Computed values

Within HSE06, ordered Hf₀.₅Ti₀.₅O₂ (P4̄m2) is found to have a calculated smallest direct gap of 3.921 eV.

SnSiO4 (Cmmm) (on the lattice of GeSiO4) was studied in HSE06, where its calculated smallest direct gap equals 5.984 eV.

Within rSCAN, WMoS3Se (P3m1) is found to have a calculated smallest direct gap of 1.178 eV.

A sheet of PbO (+3% biaxial strain in its plane) was studied in PBE0, where its calculated smallest direct gap equals 3.862 eV.

GaAlSb2 (R3m) was studied in WC, where its calculated smallest direct gap equals 0.157 eV.

Cs2TiCl6 (Fm-3m) (at 4.5 GPa) was studied in PBE0, where its calculated smallest direct gap equals 4.275 eV.

Cd₂Mg₂O₃S (P4/mmm) was studied in PBEsol (remark: doubtful: the gap is so narrow that the bands may be crossed or inverted), where its calculated smallest direct gap equals 1.533 eV.

ordered Mg₀.₂₅Zn₀.₇₅O (P3m1) ((0001)-plane biaxial strain: -2.4%) was studied in PBE0+D3(BJ), where its calculated smallest direct gap equals 3.530 eV. In the lab, Mg0.25Zn0.75O (alloy, wurtzite, P63mc) shows a band gap of 3.8 eV (film, 300 K, optical absorption).

Within PBE, CSi₃O₈ (P3) is found to have a calculated smallest direct gap of 5.715 eV.

anatase-type zirconia (-2.25% [001] uniaxial strain) was studied in GW (G0W0 from PBEsol), where its calculated smallest direct gap equals 5.889 eV. In experiments on unstrained ZrO2 (monoclinic, P21/c), the smallest direct gap is 5.3 eV (electron energy loss spectroscopy).

tetragonal barium titanate (P4mm) (-2.4% [110] uniaxial strain) was studied in PBE, where its calculated smallest direct gap equals 2.289 eV. In experiments on unstrained BaTiO3 (tetragonal, P4mm), the smallest direct gap is 3.13 eV (single crystal, 298 K, from k^2 extrapolation, optical absorption edge).

AlInO₃ (P6₃/mmc) (at a pressure of 3 GPa) was studied in GW (G0W0 from PBE), where its calculated smallest direct gap equals 4.283 eV.

Within PBE0, InTe (P63/mmc) is found to have a calculated smallest direct gap of 1.530 eV. In the lab, InTe (P63/mmc) shows a band gap of 1.8 eV (film, 2 layers, scanning tunnelling spectroscopy).

CsAu3O2 (P-3m1) (-2.25% biaxial strain in the (10-10) plane, other dimensions held) was studied in HSE06@PBE, where its calculated smallest direct gap equals 2.801 eV.

Within HSE06@PBE, ZnCd₂S₂Se (P3m1) ((0001)-plane biaxial strain: +2.25%) is found to have a calculated smallest direct gap of 1.653 eV.

Within HSE06@PBE, ordered GeS₀.₁₂₅Se₀.₈₇₅ (Pm) (-1.2% [010] uniaxial strain) is found to have a calculated smallest direct gap of 1.311 eV.

PbAs₂O₆ (P3̄1m) (at a pressure of 2.5 GPa) was studied in WC, where its calculated smallest direct gap equals 2.674 eV.

PZT 50/50 (Pmm2) (under biaxial strain of +4.5% in the (001) plane, other dimensions fixed) was studied in HSE06 (remark: doubtful: the cells may differ in a second way, such as a distortion that only some of them made, so their differences needn't come from the stated change), where its calculated smallest direct gap equals 3.999 eV.

ordered ZnS₀.₅Se₀.₅ (R3m) was studied in PBE0@PBE, where its calculated smallest direct gap equals 3.315 eV.

Bi₂LiKO₆ (R32) (-3% strain along the [11̄00] axis, no transverse cell relaxation) was studied in HSE06@PBE, where its calculated smallest direct gap equals 0.929 eV.

TiSi₃C₄ (P3m1) was studied in HSE06, where its calculated smallest direct gap equals 1.811 eV.

ordered W₀.₂₅Mo₀.₇₅S₂ (Pmm2) was studied in optB88-vdW, where its calculated smallest direct gap equals 1.472 eV.

Within PBEsol, Zn₅MgS₄Te₂ (P3m1) ((0001)-plane biaxial strain: +4.5%) is found to have a calculated smallest direct gap of 0.409 eV.

Within PBEsol+D3, AuAsSSe (R3m) (at 3 GPa) is found to have a calculated smallest direct gap of 1.406 eV.